According to BLYP, C2InPTi4 [P-6m2] has a density of states within about 0.2 eV of the Fermi energy of 0.549 states/eV per atom.
According to rVV10, HfSe2Te2Zr [Pm] has a volume per atom of 28.6 Å³ per atom.
At the DFT-r2SCAN level, rubidium hexafluorotungstate(V) [R-3] (on the lattice of RbCrF6) shows a mean NN distance of 2.019 angstrom and an average nearest-neighbor distance at the 6-coordinate W site of 1.896 angstrom.
According to DFT-PBEsol, AlGa3P4 [I-42m] has a direction-averaged optical dielectric constant of 10.00 and an isotropically averaged refractive index n(λ → ∞) of 3.163.
According to DFT (LDA), HfVTi2N4 [I4/mmm] (remark: not the ground state; doubtful: it includes the strain energy of another functional's geometry) has a formation enthalpy of -1.90 eV atom⁻¹.
At the DFT-PBEsol level, Ba6S5Te [C2/m] (+4.5% shear strain between [001] and [010]) shows a total energy per atom referenced to zero strain of 5.127 meV per atom and a τ_shear of 1.094 GPa.
According to DFT-r2SCAN, CaInLa2N [P4/mmm] has a volume per atom of 26.1 Å³ per atom.
According to HSE06+BSE, MgGa4O7 [C2/c] (at 6 GPa) has a refractive index n at 589 nm with electron-hole interaction of 1.887.
According to DFT-HSE06, GaIn2Sc3 [P4/mmm] has a density of states within about 0.4 eV of the Fermi energy of 0.604 states/eV per atom.
At the DFT-r2SCAN level, Ga2InN4Y [I-4] (-3.6% biaxial strain in the (001) plane, other dimensions held) shows a total energy per atom referenced to zero strain of 41.69 meV per atom and a mean in-plane stress σ_∥ (positive = tensile) of -14.45 GPa.
At the HSE06@PBE level, NaNO2 [Imm2] shows a calculated min. direct gap of 4.577 eV. As measured, it has an optical gap of 3.14 eV (293.15 K, optical absorption edge).
At the DFT-HSE06 level, NbSiTa2 [Ama2] (+0.5% biaxial strain in the (010) plane) shows a volume per atom of 16.6 Å³ per atom.
At the DFT-HSE06 level, Cd3Se4Zn [R3m] (at 2 GPa) shows a volume per atom of 26.5 Å³ per atom.
According to GFN1-xTB (tight binding), 3R graphite (carbon) has a calculated energy gap of 0.00 eV. In the lab, C (phase not stated) shows a band gap of 5.2 eV.
According to DFT (LDA), Cu3GeN [Pm-3m] has a volume per atom of 11.9 Å³ per atom.
At the PET-OMat-S (machine-learned potential) level, Cs2O5P2S [Imm2] (+2% biaxial strain in the (001) plane) shows a volume per atom of 26.3 Å³ per atom.
According to evGW@r2SCAN, GaInS2Se [Cmc21] (-2.25% uniaxial strain along [010]) has a calculated energy gap of 2.72 eV.
At the DFT (LDA) level, AlBa4Ga3O10 [Fmm2] shows a calculated min. direct gap of 0.612 eV.
According to HISS, MgZr3N [Pmmm] has a volume per atom of 19.0 Å³ per atom.
According to DFT-r2SCAN, yttrium indium oxide [Pnma] (-0.8% biaxial strain in the (010) plane) has a frequency of the lowest Γ-point optical mode (negative values denote imaginary frequencies) of 61.01 cm-1, a direction-averaged optical dielectric constant of 4.205 and an isotropically averaged refractive index n(λ → ∞) of 2.051.
According to DFT-HSE06, Mo3W2Ru [P4/mmm] (on the lattice of Ta3W2Ru) has a calculated energy gap of 0.00 eV.
According to DFT-PBEsol, AlCu2Ta [P4/mmm] has a density of states within about 0.2 eV of the Fermi energy of 0.698 states/eV per atom, a Fermi-surface average of v_F of 3.540 10⁵ m/s, a G_H of 71.66 GPa, a Hill-averaged Young's modulus of 188.2 GPa, a C11 of 227.7 GPa and a C12 of 135.8 GPa.
According to DFT-PBEsol, Ca2Cd3Se4Te [Cm] (+1.5% uniaxial strain along [100]) has a volume per atom of 24.8 Å³ per atom.
According to r2SCAN+D3(BJ)-ATM, Br2NbSe2 [P-1] has a formation enthalpy of -1.01 eV atom⁻¹.
According to DFT-HSE06, Au2NiPdSb8 [I4/mmm] has a formation enthalpy of -0.03 eV atom⁻¹.
At the DFT-HSE06 level, BiI6Li2Na [R3] (-1.5% biaxial strain in the (0001) plane) shows a calculated energy gap of 3.47 eV.
According to PET-MAD-S 1.6 (machine-learned potential), MoS6W [C2/m] has a Debye temperature from elastic constants of 410.1 K.
According to DFT-r2SCAN, Ca2CoPtN [P4/mmm] has a volume per atom of 17.2 Å³ per atom.
At the DFT-r2SCAN level, Ca2CdO3 [Immm] shows a volume per atom of 13.6 Å³ per atom.
According to DFT-r2SCAN, Rb3KH4 [Cmmm] has a length of lattice vector a of 8.380 angstrom, a cell length b of 11.84 angstrom, a lattice parameter c of 4.185 angstrom, a volumetric mass density of 2.395 g/cm3, a mean NN distance of 2.936 angstrom and an average distance from Rb to its 6 nearest neighbors of 2.978 angstrom.
According to DFT-PBEsol, silver aluminum oxide [Pna21] (+3% uniaxial strain along [001]) has a frequency of the lowest Γ-point optical mode (negative values denote imaginary frequencies) of 48.00 cm-1.
According to PET-OMAD-S (machine-learned potential), Ba2Ge3Rh2Si3 [C2] has a frequency of the lowest Γ-point optical mode (negative values denote imaginary frequencies) of 80.41 cm-1.